Calculated properties

HSE06 predicts that the (100) surface of HgZnSe2 (Pna21) (ending in HgZnSe2 over HgZnSe2, from the bulk band edges) has a valence band maximum below the vacuum level of 6.03 eV.
HSE06 gives the (11-20) surface of CrVMo2O6 (R3) (ending in O over O and O, from the bulk band edges) a valence band maximum below the vacuum level of 5.17 eV.
HSE06 predicts that the (10-11) surface plane of TiSrO3 (No. 167) (terminated by a half-occupied layer of SrO over O, from the bulk band edges) has a valence band maximum below the vacuum level of 6.95 eV. In experiments on TiSrO3 (cubic perovskite, Pm-3m), the ionisation energy is 7.5 eV ((001) face, photoelectron spectroscopy).
r2SCAN gives the (10-10) surface plane of 6H-perovskite Ru2LaBa3O9 (terminated by a half-occupied layer of Ba2La2 over O, from the bulk band edges) a valence band maximum below the vacuum level of 2.27 eV.
r2SCAN+rVV10 gives the (010) surface of CuHg2AlTe4 (Pmn21) (ending in Hg2Te2 over CuAlTe2, from the bulk band edges) a valence band maximum below the vacuum level of 4.90 eV.
r2SCAN gives the (1 1 0) surface plane of Sr3NF3 (No. 221) (terminated by a half-occupied layer of Sr2F2 over SrNF, from the bulk band edges) (remark: The ionisation energy lies outside the usual range, so it may be wrong) a valence band maximum below the vacuum level of 1.42 eV.
r2SCAN+rVV10 predicts that the (1 3 0) surface plane of MnBaS2 (No. 63) (terminated by Mn over BaS, from the bulk band edges) has a valence band maximum below the vacuum level of 4.23 eV.
r2SCAN+rVV10 gives the (011) surface of BaLaAuTe2S (Cmcm) (ending in Au over Te, from the bulk band edges) a valence band maximum below the vacuum level of 5.23 eV.
HSE06 gives the (0 1 1) surface plane of C6H12N2O6P2Zn2 (No. 14) (terminated by a half-occupied layer of C over ONH3, from the bulk band edges) a valence band maximum below the vacuum level of 6.39 eV.
HSE06 gives the (10-11) surface plane of Mg2CaAs2 (No. 164) (terminated by Mg over As, from the bulk band edges) a valence band maximum below the vacuum level of 4.04 eV.
HSE06 predicts that the (0 0 1) surface plane of NiBa2F6 (No. 139) (terminated by NiF2 over F, from the bulk band edges) has a valence band maximum below the vacuum level of 7.16 eV.
HSE06 predicts that the (1 1 0) surface plane of InAgSeS (No. 9) (terminated by S over In, S and In, from the bulk band edges) has a valence band maximum below the vacuum level of 6.38 eV.
HSE06 predicts that the (1 1 -1) surface plane of CuZn2As2O8 (No. 2) (terminated by O over O and ZnO, from the bulk band edges) has a valence band maximum below the vacuum level of 9.65 eV.
r2SCAN gives the (0 0 1) surface plane of MnLaN2 (No. 59) (terminated by N over La, from the bulk band edges) a valence band maximum below the vacuum level of 2.65 eV.
HSE06 gives the (001) surface of Ag2Cu(NO3)4 (P-1) (ending in O (out of NO) over O (out of NO), half a plane of O, N (out of NO), N, 2 O, Ag, Cu, Ag, 2 O, N, NO, 4 O, NO, O, NO and O, from the bulk band edges) a valence band maximum below the vacuum level of 8.66 eV.
HSE06 predicts that the (10-10) surface plane of Mg5Te4Se (No. 156) (terminated by Mg5Te5 over Mg5Te3Se2, from the bulk band edges) has a valence band maximum below the vacuum level of 6.42 eV.
r2SCAN predicts that the (2 1 0) surface plane of tetragonal TiBaO3 (No. 99) (terminated by a half-occupied layer of BaO over TiO2, from the bulk band edges) has a valence band maximum below the vacuum level of 5.18 eV.
HSE06 predicts that the (001) surface of BaLa2CoS5 (I4/mcm) (ending in half a plane of S over BaCo, from the bulk band edges) has a valence band maximum below the vacuum level of 6.82 eV.
HSE06 gives the (0 1 0) surface plane of LiK3Si4 (No. 62) (terminated by a half-occupied layer of Li over K, from the bulk band edges) a valence band maximum below the vacuum level of 3.09 eV.
HSE06 predicts that the (2 0 -1) surface plane of SnAg2SrSe2S2 (No. 5) (terminated by a half-occupied layer of Sr over S, from the bulk band edges) has a valence band maximum below the vacuum level of 3.70 eV.
r2SCAN predicts that the (1 1 -2) surface plane of CdCu2GeSeS3 (No. 8) (terminated by Se over Ge, from the bulk band edges) has a valence band maximum below the vacuum level of 5.17 eV.
HSE06 gives the (0 1 -1) surface plane of CuSeO4·5H2O (No. 2) (terminated by H (out of SeH) over OH (out of O2H), O (out of OH), H, H (out of OH), O (out of O2H), OH, Se (out of SeH) and H, from the bulk band edges) a valence band maximum below the vacuum level of 7.79 eV.
HSE06 gives the (10-11) surface plane of CeLi2P2 (No. 164) (terminated by Li over P, from the bulk band edges) a valence band maximum below the vacuum level of 4.63 eV.
HSE06 predicts that the (201) surface of Ag3VSe2S2 (Cmm2) (ending in 2 S over V, from the bulk band edges) has a valence band maximum below the vacuum level of 6.04 eV.